Computed values

ZnMgBr$_{4}$ (C2/m) by PBE+D3(BJ) (remark: without LO-TO splitting) => maximum zone-center phonon frequency (no LO-TO splitting) 281 cm-1
zinc-blende gallium mononitride, (110)-oriented surface, 9.6 Å thick by PBE0@PBE => theoretical minimum direct band gap 3.310 eV [experiment: bulk GaN (zincblende, F-43m): band gap = 3.3 eV (0 K, direct)]
rock-salt magnesium monosulfide (Fm$\bar{3}$m) by GGA-PBE => average electronic part of the relative permittivity 5.375 [experiment: electronic permittivity = 5.1 (rock salt)]
Li$_{5}$Na$_{3}$Se$_{4}$ (P$\bar{4}$3m) by PBE+D3 (remark: doubtful: it includes the strain energy of another functional's geometry) => heat of formation -1.2 eV/atom
Ta2O5 (Cm), neutral O vacancy (site 8 of 11), 42-atom cell by r²SCAN => mean radial displacement of the defect's first coordination shell (positive outward) -0.043 Å, maximum host-atom displacement 0.171 Å
GeSn$_{2}$S$_{3}$Se$_{3}$ (Cm), nanosheet, 1-layer slab by r2SCAN+rVV10 (remark: doubtful) => conduction band minimum below the vacuum level 5.3 eV
VTiTa$_{2}$Se$_{8}$ (C2/m) by GGA-PBEsol => heat of formation -0.7 eV/atom
Zn$_{2}$MgS$_{3}$ (R3m), (11$\bar{2}$0)-oriented surface, 3.8 Å thick by r2SCAN+rVV10 (remark: doubtful: it includes the strain energy of another functional's geometry) => surface energy 0.6 J/m^2
In$_{2}$SeS (P6$_{3}$mc), nanosheet, 1-layer slab by r2SCAN+D3(BJ) (remark: doubtful) => E$_{vac}$ − E$_{VBM}$ 6.4 eV
corundum-type diindium trioxide (R$\bar{3}$c), neutral indium vacancy (VIn), supercell of 30 atoms by GGA-PBE => mean radial displacement of the defect's first coordination shell (positive outward) 0.220 Å, maximum host-atom displacement 0.257 Å
pyrochlore bismuth tin oxide (Fd$\bar{3}$m) by SevenNet-l3i5+D3(BJ) (machine-learned potential) => volume 14 Å3/atom
Cu2GaAlO4 (C2/m), under +2.4% of biaxial strain in the (10-10) plane by r2SCAN+rVV10 => theoretical max. energy gap near E$_{F}$ 1.405 eV, theoretical energy gap between occupied and unoccupied states 1.405 eV [experiment: unstrained CuAl0.5Ga0.5O2 (alloy, R-3m): band gap = 2.84 eV (optical absorption)]
B2 RhAl (Pm$\bar{3}$m), platinum incorporated on the rhodium sublattice (PtRh), 25% Pt substitution by r²SCAN => N(E) within ~0.4 eV of E$_{F}$ 0.422 states/eV per atom
WCuAl4 (Cmme), (110) surface, 6.7 Å film by r2SCAN+SOC => N(E) within ~0.2 eV of E$_{F}$ 0.559 states/eV per atom
marcasite-type iron diphosphide (Pnnm), (010)-oriented surface, 8.5 Å thick by PW91 (remark: doubtful) => work function φ 5.2 eV
layered hexagonal AlN (P63/mmc), (10-10) surface, 11.5 Å film by GGA-PBE => E$_{vac}$ − E$_{VBM}$ 4.7 eV [experiment: AlN (P63mc): ionisation energy = 9.5 eV (air-exposed epitaxial film, unchanged after sputter and anneal, synchrotron ARUPS)]